Simulation summary

SevenNet-l3i5 (machine-learned potential) run on GaAl₃As₄ [Cc] finished: volume = 23.7 Å³ per atom
DFT (PBE) run on ScAlO3 [Cc] finished: hole mass (harmonic mean over directions) = 3.039 m_e
PET-OMat-S (machine-learned potential) run on monoclinic ZrO₂, +2.4% shear strain between [010] and [001] finished: energy relative to the unstrained cell = 1.734 meV/atom, shear stress = 1.921 GPa
DFT (PBE) run on NbMo3N4 [P-3m1] finished: volume = 10.3 Å³ per atom
rev-vdW-DF2 run on K₂Ca₂Cl₅Br [Cmmm] finished: calculated band gap = 4.29 eV
PBE+D3(BJ) run on TaMoS₃Se [P3m1], +3% biaxial strain in the (0001) plane, other dimensions held finished: mean distance to the nearest neighbour = 2.479 Å, shortest distance from Ta to its first shell of neighbours = 2.481 Å, longest distance from Ta to its first shell of neighbours = 2.484 Å
DFT (PBEsol) run on GaB₄As₅ [Cm] finished: hole mass (harmonic mean over directions) = 0.239 m_e
DFT-LDA run on Ba2RuTaO6 [P4/mmm], +1.2% biaxial strain in the (001) plane finished: net moment = 0.10 μB per atom
DFT (PBEsol) run on rock-salt CdTe [Fm3̄m] finished: density of states within about 0.2 eV of the Fermi level = 0.442 states/eV per atom, mean Fermi velocity = 5.690 10⁵ m/s
DFT (PBEsol) run on InAlN₂ [P3m1], +2.25% uniaxial strain along [1-100] finished: lattice constant a = 3.354 Å, lattice constant c = 5.417 Å, density = 5.424 g/cm³, mean distance to the nearest neighbour = 1.955 Å, shortest distance from Al to its first shell of neighbours = 1.870 Å, longest distance from Al to its first shell of neighbours = 2.012 Å
DFT-LDA run on pyrite-type FeTe₂ finished: volume = 19.8 Å³ per atom [lab value: FeTe2 (Pnnm): volume 21.44 Å³/atom (diffraction)]
DFT-LDA run on SnSiO₄ [Cmmm], +1.5% biaxial strain in the (001) plane finished: calculated smallest direct gap = 1.498 eV